DFT results

## ZnN6 in P2_1/c, #14, uniaxial [010] strain of +0.75%
GAM results
computed direct band gap: 3.972 eV

## Zn2AgAu2Ca in P-3m1, #164, -3% (0001) biaxial strain
HSE06 results
cell volume per atom: 19.4 A^3/atom

## AlB2-type MgB2 in P6/mmm
r²SCAN results
N(E) within ~0.2 eV of E_F: 0.218 states/eV per atom
Fermi-surface average of v_F: 8.712 10⁵ m/s
orientationally averaged unscreened plasma frequency: 7.087 eV
ħω_p,ab: 7.250 eV
Drude ħω_p (c-axis component): 6.747 eV
ρ_0λ averaged over transport directions: 9.310 10⁻¹⁶ Ω m²
observed: plasma energy 6.3 eV (in the basal plane, 295 K, ellipsometry and reflectivity), plasma energy 6.3 eV (roughly, along c, from the spectral weight below 1.7 eV, at room temperature, by ellipsometry and reflectivity, on a single crystal)

## Li6YLuBi4 in C2/m
HISS results
computed direct band gap: 0.317 eV
hole effective mass m_h* harmonically averaged over directions: 0.167 m_e